First-principles data

Ti4Co7Ge6 in Im-3m, on the lattice of Zr4Co7Ge6 by GGA-PBE => calculated band gap 0.00 eV
SnZrS4, nanosheet by HSEsol => calculated band gap 1.01 eV
GaAl2Sb3 in P3m1 by GGA-PBEsol => calculated band gap 0.48 eV
RbLaS2 in R-3m, -1% biaxial strain in the (0001) plane by WC => calculated band gap 2.46 eV; vs lab value: RbLaS2 (R-3m): band gap 3.84 eV (doped, band edge in photoluminescence excitation)
Ge3Hf3N8 in P-6, at 10 GPa by HSEsol => calculated band gap 2.07 eV
Zn3Cd3SSe5 in P3m1 by GGA-PBEsol => calculated band gap 0.74 eV
SnBi2PbO6 in R32 by PBE0@PBE => calculated band gap 2.39 eV
2H-molybdenum(IV) telluride in P6_3/mmc by GGA-PBE => calculated band gap 0.73 eV; vs lab value: band gap 1.0 eV (2H)
CdAsTe3 in C2/m, on the lattice of CdPTe3 by PBE+D3(BJ) => calculated band gap 0.00 eV
zirconium(I) chloride, nanosheet by LDA => calculated band gap 0.00 eV
beryllium in P6_3/mmc by revPBE => calculated band gap 0.00 eV; vs lab value: band gap 0 eV (a metal, no gap)
Cu4S3Se in P3m1, at 3 GPa by GGA-PBEsol => calculated band gap 0.00 eV
CoNbB in P-62m by LDA => calculated band gap 0.00 eV
Ge9Sn in R3m by GFN1-xTB (tight binding) => calculated band gap 0.00 eV; vs lab value: Ge0.9Sn0.1 (alloy, Fd-3m): smallest direct gap 0.53 eV (film, 59 nm, 82 K, photovoltage spectroscopy)
SnIn2Pd9 in P-3m1 by r²SCAN => calculated band gap 0.00 eV
boron nitride, nanosheet, +2% biaxial strain in its plane by rev-vdW-DF2 => calculated band gap 4.33 eV
Ti4N4SO in Cm by GGA-PBE => calculated band gap 1.83 eV
PtVTe4 in P2/m, +1.5% uniaxial strain along [001], other dimensions held by LDA => calculated band gap 0.00 eV
Ga3In2P2As3 in Imm2, at 2 GPa by GGA-PBEsol => calculated band gap 0.43 eV
Bi2PbTe4 in I-4m2, at 6 GPa by HSE => calculated band gap 0.00 eV; vs lab value: Bi2PbTe4 (phase not stated) at ambient pressure: band gap 0.2 eV (approximate)
TaCrTe4 in P2/m, no spin by vdW-DF-cx => calculated band gap 0.00 eV
orthorhombic barium difluoride by r²SCAN => calculated band gap 7.75 eV; vs lab value: BaF2 (Fm-3m): band gap 10.6 eV
ilmenite-type LiAsO3 in R-3, +1.6% biaxial strain in the (0001) plane by HSE06@PBE => calculated band gap 5.03 eV
Al2In2N3P in Pmm2 by GGA-PBE => calculated band gap 0.00 eV
BiRbO2 in R-3m by HSE06@PBE => calculated band gap 1.77 eV
AuSb4 in Ccce by GGA-PBEsol => calculated band gap 0.00 eV
lanthanum dititanate in Fd-3m, on the lattice of La2Zr2O7 by HSE => calculated band gap 4.03 eV; vs lab value: unstrained La2Ti2O7 (monoclinic perovskite, P21): band gap 3.8 eV
yttrium orthoniobate in P2_1/c, -2.4% uniaxial strain along [001] by GGA-PBE => calculated band gap 2.24 eV; vs lab value: unstrained YNbO4 (C2/c): band gap 4.1 eV (powder, absorption edge and luminescence excitation)
titanium orthosilicate in Cmmm by GW (G0W0 from PBE) => calculated band gap 2.78 eV
vacancy-ordered double perovskite cesium hexaiodoplatinate(IV) by GGA-PBE => calculated band gap 0.32 eV; vs lab value: optical gap 1.3 eV (powder, UV-vis-NIR with integrating sphere)
HfZr3O8 in Amm2 by PW91 => calculated band gap 4.09 eV
Fe2AsBr in P-6m2, at 5 GPa by rev-vdW-DF2 => calculated band gap 0.00 eV